Task: estimate the MACE-MPA-0 (machine-learned potential) result for rhombohedral IrCo₃Si₄ in R3.
Answer: C44 116.5 GPa, isotropic Poisson ratio (VRH) 0.301, vL (polycrystal) 6.820 km s⁻¹, S-wave velocity of the polycrystalline material 3.639 km s⁻¹ and Debye characteristic temperature from elastic data 536.6 K

Q: What does PBE+D3(BJ) give for trigonal platinum(IV) sulfide (PtS₂) in P3̄m1 (under uniaxial strain of -1.6% in the [11̄00] direction)?
A: The lattice parameter a is 3.540 Å, the cell parameter along the c axis is 4.717 Å, the density is 8.322 g/cc, the mean nearest-neighbour distance is 2.381 Å, the distance from platinum to the closest atom in its first coordination shell is 2.381 Å and the longest Pt bond length in the first coordination shell is 2.391 Å.
In experiments on unstrained PtS2 (CdI2 type, P-3m1), a = 3.544, c = 5.029 Å. In experiments on unstrained PtS2 (P-3m1), the density is 7.66 g/cm³ (298 K).

Q: What does rev-vdW-DF2 give for trigonal Pb₃Ta₃C₄Ge₂ in P3m1 (in the unit cell of Sn₃Ta₃C₄Ge₂)?
A: The mean density of states in a window of roughly ±0.4 eV centred on EF is 0.445 states/eV per atom.

Task: estimate the SevenNet-0 (machine-learned potential) result for tetragonal Mo₂Rh₂Cu in I4mm.
Answer: frequency of the lowest Γ-point optical mode (negative values denote imaginary frequencies) 67.14 1/cm

Q: What does GFN1-xTB (tight binding) give for In7P6As in Imm2 (-1.5% uniaxial strain along [001])?
A: The atomic volume is 26.7 Å³/atom.

Task: estimate the LDA result for monoclinic ordered Ge₀.₁₂₅Si₀.₈₇₅ in Pm.
Answer: Voigt–Reuss–Hill shear modulus 64.21 GPa and Hill Young's modulus EH 156.9 GPa

Task: estimate the PBEsol result for cubic PTO (optimization started from an orthorhombic Pmmm cell).
Answer: frequency of the lowest Γ-point optical mode (negative values denote imaginary frequencies) -147.0 1/cm and direction-averaged optical dielectric constant 8.635
As measured, PbTiO3 (P4mm) has an electronic permittivity of 6.25.

Q: What does PBEsol give for monoclinic ordered Ca₀.₅Ba₀.₅Hf₀.₅Zr₀.₅O₃ in Pm (under uniaxial strain of +3% in the [100] direction) (remark: doubtful)?
A: The orientationally averaged effective hole mass (harmonic average) is 2.043 m_0.

Task: estimate the PBE result for orthorhombic Zn₂NBr in Pnma (-2.4% (100) biaxial strain).
Answer: theoretical E_gap 2.07 eV
As measured, unstrained Zn2NBr (Pna21) has a band gap of 3.28 eV.

Q: What does PBE give for monoclinic ordered Hf₀.₄Ti₀.₆N in C2/m?
A: The atomic volume is 10.5 Å³/atom.

Task: estimate the SevenNet-0 (machine-learned potential) result for trigonal NiAl₂ in P3̄m1 (+0.5% (0001) biaxial strain).
Answer: frequency of the lowest Γ-point optical mode (negative values denote imaginary frequencies) 172.4 1/cm

Q: What does r2SCAN give for hexagonal CsFeZn₃F₉ in P6̄c2?
A: The net magnetic moment μ is 0.29 μ_B/atom.

Q: What does LDA give for Pb2ZrSnO6 in P4mm?
A: The theoretical E_gap is 2.30 eV.

Q: What does PET-OMat-S+D3(BJ) (machine-learned potential) give for W2Se3Te in Imm2 (-1.2% biaxial strain in the (010) plane)?
A: The atomic volume is 20.9 Å³/atom.

Task: estimate the r2SCAN result for monoclinic HfSnSi₂O₈ in P2 (+2% (010) biaxial strain).
Answer: atomic volume 11.1 Å³/atom

Q: What does PBE give for hexagonal caesium selenide (Cs₂Se) in P6₃/mmc?
A: The atomic volume is 43.8 Å³/atom.